1. WV4C5 in P-6m2, #187, at the lattice parameters of WMo4C5: AM05 magnetic moment 0.00 μB/atom
2. YCo4Ga in F-43m, #216: DFT (LDA) magnetic moment 0.47 μB/atom; vs expt.: YCo4Ga (alloy, P6/mmm): saturation moment per atom 0.7167 μB (4 K, magnetisation to 9 T)